First-principles data

At the PBEsol level, alpha-Sn [Fd-3m] (shear strain of +6.75% between the [110] and [001] directions) shows a D(E) averaged from about 0.2 eV below to about 0.2 eV above EF of 0.089 states/eV per atom, a strain-induced change in total energy of 12.60 meV atom⁻¹ and a stress in shear of 1.825 GPa.
According to PET-MAD-S 1.6 (machine-learned potential), the titanium indium nitride TiIn4N5 [I-4m2] has an elastic tensor component C44 of 81.40 GPa, a VRH Poisson's ratio of 0.322, an aggregate compressional wave velocity VP of 5.878 km s⁻¹, a vt (polycrystal) of 3.013 km s⁻¹ and a ΘD (elastic) of 408.6 K.
At the rVV10 level, BrCl [Cmcm] (biaxially strained by +0.5% in the (100) plane) (remark: doubtful: it relaxed to a cell whose proportions differ from the given one's by over 8%) shows a frequency of the lowest Γ-point optical mode (negative values denote imaginary frequencies) of 46.07 cm^-1.
According to r²SCAN, Mg2Cd2Hg2Te5S [C2] has an effective mass of electrons of 0.10 m_0.
At the PBEsol level, the barium lead fluoride Ba2PbF6 [Immm] (biaxially strained by +0.8% in the (010) plane) shows a calculated band gap of 4.84 eV.
According to optPBE-vdW, Na5CuSbAs [R3m] has a calculated band gap of 0.37 eV.
At the r²SCAN level, InGaAl2Sb4 [P-4m2] shows an a-axis length of 4.429 Å, a unit-cell edge length c of 12.52 Å, a ρ of 4.905 g/cm3, a nearest-neighbor distance averaged over all atoms of 2.695 Å, a minimum first-shell distance around Ga of 2.680 Å and a largest Ga–ligand distance in the first coordination shell of 2.680 Å.
At the r²SCAN level, cubic WO3 (shear strain of +2.25% between the [001] and [110] directions) shows a strain-induced change in total energy of 1.618 meV atom⁻¹ and a stress in shear of 1.685 GPa.
At the MS0 level, SrH4O2BrCl [Cm] shows a ΔEf of -1.53 eV atom⁻¹.
According to PET-MAD-S 1.6+D3(BJ) (machine-learned potential), rutile TiO2 [P42/mnm] (+1.8% shear strain between [110] and [001]) has a strain-induced change in total energy of 1.242 meV atom⁻¹ and a stress in shear of 2.181 GPa.
At the HSE06 level, the magnesium indium gallium selenide MgInGa4Se8 [F-43m] shows a frequency of the lowest Γ-point optical mode (negative values denote imaginary frequencies) of 49.40 cm^-1.
At the PBEsol+DMFT level, VAg2 [Cmcm] (remark: not the ground state) shows a calculated band gap of 0.00 eV.
At the optB86b-vdW level, SrZn2AlSi [Imm2] shows a D(E) averaged from about 0.2 eV below to about 0.2 eV above EF of 0.219 states/eV per atom.
According to MACE-MPA-0 (machine-learned potential), the strontium lead tin telluride SrPb2SnTe4 [P4/mmm] has a frequency of the lowest Γ-point optical mode (negative values denote imaginary frequencies) of -40.93 cm^-1.
At the HSE06 level, NbRu2Cu [Fm-3m] shows a calculated band gap of 0.00 eV.
At the r²SCAN level, GaAlO3 [Cm] shows a cell volume per atom of 13.2 Å³ per atom.
According to HSE06, the Mg-Ag-Zn-Al compound MgAgZn4Al6 [C2/m] has a D(E) averaged from about 0.4 eV below to about 0.4 eV above EF of 0.277 states/eV per atom and a highest zone-center phonon frequency of the computed cell of 329.7 cm^-1.
According to HSE06, the barium manganese cobalt phosphide BaMnCoP2 [I-4m2] (remark: doubtful: the cells may be in different spin or electronic states, so their differences needn't come from the stated change) has a D(E) averaged from about 0.4 eV below to about 0.4 eV above EF of 0.338 states/eV per atom.
According to r²SCAN, Sr2Rh3Zn [R-3m] has a ρph(300 K) in the ab plane of 45.74 uOhm cm, a phonon-limited resistivity along the c axis at 300 K of 110.1 uOhm cm, a λ of 0.570 and a 300 K electron mean free path of 5.550 nm.
At the mBEEF level, the potassium thallium sulfide KTlS [P2_1/m] shows an effective mass of electrons of 0.48 m_0.
According to WC, the lanthanum zinc germanide LaZn2Ge2 [C2/m] has a calculated band gap of 0.00 eV.
According to HSE06, the barium copper nickel oxide Ba2CuNiO4 [C2/m] (-3% biaxial strain in (001), no Poisson relaxation) has a calculated band gap of 2.89 eV.
According to r²SCAN, TiIn [Pmma] (remark: without LO-TO splitting) has a highest Γ-point phonon frequency of 225 cm^-1.
At the PBEsol level, the gold boride Au2B [P6_3/mmc] shows a cell volume per atom of 14.1 Å³ per atom.
According to r²SCAN-L, Cd4Mg2STe5 [P3m1] has a calculated band gap of 1.23 eV.
At the M06-2X level, Al7PSb6 [I-4m2] shows a calculated minimum direct band gap of 3.347 eV.
At the r²SCAN level, the cesium titanium bromide Cs2TiBr6 [Fm-3m] shows a ρ of 4.155 g/cm3, a nearest-neighbor distance averaged over all atoms of 2.814 Å, an a-axis length of 10.82 Å and an average of the 6 shortest interatomic distances from the Ti site of 2.524 Å. In the lab, Cs2TiBr6 (Fm-3m) shows a = 10.691 Å (powder XRD).
According to TM, Nb2MoCN2 [Amm2] has a calculated band gap of 0.00 eV.
According to AM05, the potassium bismuth fluoride K2BiF6 [P-3m1] has a highest zone-center phonon frequency of the computed cell of 460.8 cm^-1.
According to r²SCAN+SOC, Ba2Zn4Bi3P [C222] (+3% biaxial strain in the (001) plane) has an average in-plane stress (tensile positive) of 2.194 GPa.
At the AM05 level, the scandium gold oxide ScAuO2 [P6_3/mmc] (biaxially strained by +0.5% in the (0001) plane) shows a calculated minimum direct band gap of 2.081 eV.
At the TM level, Ge4Te4SSe3 [Cm] shows a calculated band gap of 0.00 eV.